DFT results

compound & symmetry & system & method & remark & result & experiment \\
\hline
orthorhombic CsPbBr3 & - & r2SCAN+rVV10 optimized structure & DFT-HSE06 & - & calculated band gap 2.64 eV & - \\
tetragonal In1 P1 S4 & I-4 & - & DFT-HSE06 & - & volume 25.4 Å³/atom & volume = 23.87 Å³/atom (diffraction) \\
A15 Ti3Ir & Pm-3n & - & r2SCAN+D4 & - & magnetic moment 0.09 μB/atom & - \\
spinel ZnCr2Se4 & - & - & OFR2 & - & volume 20.2 Å³/atom & - \\
dimorphite (As4S3) & Pnma & - & B3LYP & it relaxed far from the starting structure & calculated least direct gap 4.00 eV & - \\
monoclinic NiSO4·H2O & C2/c & - & rev-vdW-DF2 & - & spin moment of Ni 1.58 μB & - \\
Ag3CuS2 & I41/amd & on the r2SCAN structure & G₀W₀@r2SCAN, plus r2SCAN's shift by spin-orbit coupling & - & calculated least direct gap 0.91 eV & band gap = 1.05 eV (room-temperature tetragonal, powder, 300 K, diffuse reflectance) \\
CdCr2Se4 spinel & - & - & r2SCAN+D4 & - & calculated band gap 0.91 eV & band gap = 1.3 eV (spinel, 298 K, approximate) \\
orthorhombic Bi2 O5 Sr2 & Pnma & - & HSEsol & - & lattice constant a 14.230 Å; lattice constant b 6.112 Å; lattice constant c 7.589 Å & a = 14.307 Å (powder XRD, on the paper's own axes) \\
chalcocyanite (CuSO4) & - & - & r2SCAN+D3 & in its own antiferromagnetic order & magnetic moment 0.00 μB/atom & - \\
orthorhombic Cl1 Cr1 O1 & Pmmn & - & r2SCAN+D4 & - & magnetic moment 1.00 μB/atom & - \\
antifluorite Na2Se & Fm-3m & - & r2SCANh & - & volume 26.0 Å³/atom & volume = 26.31 Å³/atom (diffraction) \\
hexagonal ordered Mg0.75Cd0.25 & P6_3/mmc & - & rVV10 & - & longitudinal speed of sound 4.35 km/s; transverse speed of sound 2.34 km/s; Debye temperature 278 K & Debye temperature = 290 K (measured at about half the Debye temperature) \\
pyrite-type MnSe2 & - & - & r2SCAN+D3 & D3 may have made this false & volume 21.4 Å³/atom & volume = 22.02 Å³/atom (diffraction) \\
Sr2CaWO6 & P21/c & - & optB88-vdW & - & lattice constant a 5.771 Å; lattice constant b 5.895 Å; lattice constant c 10.048 Å; cell angle β 125.19 degrees & a = 5.77, b = 5.854 Å (powder X-ray diffraction, on the paper's own axes) \\
face-centered cubic Pd & - & - & DFT-r2SCAN & - & elastic constant C44 75.5 GPa; elastic constant C66 75.5 GPa & C44 = 71.7 GPa (single crystal) \\
Magnéli phase W10O29 & - & - & PBE+D3 & D3 may have made this false & formation energy -2.14 eV/atom & formation enthalpy = -16200 kJ/mol for W20O58 (monoclinic) \\
tetragonal Fe2B & - & - & DFT-r2SCAN & - & volume 9.2 Å³/atom & volume = 9.24 Å³/atom (diffraction) \\
α-Li3N & - & - & DFT-HSE06 & - & formation energy -0.38 eV/atom & formation enthalpy = -164.6 kJ/mol (298 K) \\
alpha-Ta5Si3 & I4/mcm & - & DFT-PBE & - & volume 16.0 Å³/atom & volume = 15.76 Å³/atom (diffraction) \\
1T-PtS2 & P-3m1 & - & vdW-DF-cx & - & volume 17.6 Å³/atom & volume = 18.26 Å³/atom (diffraction) \\
Ba2CoWO6 & Fm-3m & - & r2SCAN+rVV10 & - & lattice constant a 8.070 Å & a = 8.103 Å (diffraction) \\
CuSe3Br & Pmna & - & B3LYP & - & isotropic shear modulus 7.74 GPa; isotropic Young's modulus 19.8 GPa; isotropic Poisson's ratio 0.280; elastic constant C11 55.2 GPa; elastic constant C12 8.2 GPa; elastic constant C13 12.2 GPa & - \\
rutile TiO2 & P42/mnm & - & rVV10 & - & formation energy -3.24 eV/atom & formation enthalpy = -912 kJ/mol (rutile, 298 K) \\
Ta4AlC3 & P63/mmc & - & SCAN & - & lattice constant a 3.110 Å; lattice constant c 24.072 Å & a = 3.108, c = 24.057 Å (polycrystal, XRD) \\
rock-salt RbF & Fm-3m & - & DFT-PBE & of the electrons alone, at long wavelengths & refractive index 1.44; birefringence 0.000 & refractive index = 1.398 (cubic, at 589 nm, 298 K) \\
magnesiochromite (MgCr2O4) & - & - & DFT (LDA) & in its own antiferromagnetic order & magnetic moment 0.00 μB/atom & - \\
tetragonal Cl1 Na3 O4 W1 & P4/nmm & - & DFT-HSE06 & - & lattice constant a 7.520 Å; lattice constant c 5.359 Å & a = 7.518, c = 5.36 Å (293 K, diffraction) \\
cubic Os1 Te2 & Pa-3 & - & PBE0 & - & formation energy -0.28 eV/atom & - \\
rhombohedral Lu1 Na1 S2 & R-3m & geometry optimized with r2SCAN & PBE0 & - & calculated least direct gap 5.06 eV & - \\
cubic Rb2SnBr6 & - & - & DFT-r2SCAN & - & lattice constant a 10.769 Å & a = 10.577 Å (single crystal, 101 K, single-crystal X-ray diffraction) \\
Mn3Al2Si3O12 & Ia-3d & - & MS2 & - & spin moment of Mn 4.28 μB & - \\